MACE-MPA-0 (machine-learned potential) run on TaW4Ru [Cmm2] finished: bulk modulus K = 325 GPa
sX-LDA run on half-Heusler titanium cobalt antimonide [F4̄3m, no. 216], -3% uniaxial strain along [110] finished: theoretical Eg = 0.4 eV
r2SCAN meta-GGA run on Al₂CuTi₃ [Pm, no. 6] finished: electronic DOS in a window of about ±0.2 eV centered on the Fermi energy = 0.632 states/eV per atom, orientationally averaged unscreened plasma frequency = 2.563 eV, direction-averaged resistivity scaling figure of merit (ρ0λ) = 23.21 10⁻¹⁶ Ω m²
GGA-PBEsol run on InTe (indium(II) telluride) [Pnnm, no. 58] finished: bulk modulus K = 49 GPa; vs observed: InTe (I4/mcm): bulk modulus 28.7 GPa (high-pressure diffraction)
DFT-LDA run on MgSnSb2 [I-42d] finished: theoretical Eg = 0.4 eV
r2SCAN+D3(BJ) run on Y3H3I2ClBr3 [Cm] finished: hole eff. mass (directional harmonic avg.) = 1.516 mₑ
HSE06 hybrid DFT run on FeTlS₂ [C2/m, no. 12] (remark: not the ground state; doubtful: it relaxed to a cell whose proportions differ from the given one's by over 8%) finished: electronic DOS in a window of about ±0.4 eV centered on the Fermi energy = 0.268 states/eV per atom
r2SCAN+rVV10 run on FeRu3Si4 [Im-3m] (remark: doubtful: it includes the strain energy of another functional's geometry) finished: ΔH_mix relative to FeSi (Pm3̄m) and RuSi (Pm3̄m) = 53.00 meV per atom
HSE06+D3(BJ) run on tetradymite-type Bi₂Se₂Te, at 6 GPa finished: average volume per atom = 26 A^3/atom; vs observed: Bi2Se2Te (R-3m) at ambient pressure: volume 29.43 Å³/atom (diffraction)
EAM (force field) run on CuMoTi₂ [P4/mmm, no. 123] (remark: doubtful: it relaxed to a cell whose proportions differ from the given one's by over 8%) finished: lowest optical-branch frequency at the BZ center (negative for an imaginary mode) = 146.6 cm⁻¹
HSEsol run on Al₅AsSb₄ [R3m, no. 160], at 1.5 GPa finished: average volume per atom = 27 A^3/atom
WC run on CaNb₂O₆ (calcium metaniobate) [C2/m, no. 12] finished: theoretical Eg = 3.5 eV
DD-r2SCANH run on CsK3H4 [I4/mmm], at 1.5 GPa finished: theoretical Eg = 5.1 eV
r2SCAN0 run on InAl₂Y₃N₆ [C2/m, no. 12] finished: average volume per atom = 12 A^3/atom
r2SCAN meta-GGA run on PdRuAl₂ [Fm3̄m, no. 225] finished: average volume per atom = 14 A^3/atom
r2SCAN meta-GGA run on B₃N₂As [I4̄m2, no. 119], +2.25% uniaxial strain along [110], other dimensions held finished: E_strained − E_unstrained = 6.252 meV per atom, longitudinal stress in uniaxial tension (+) or compression (−) = 11.22 GPa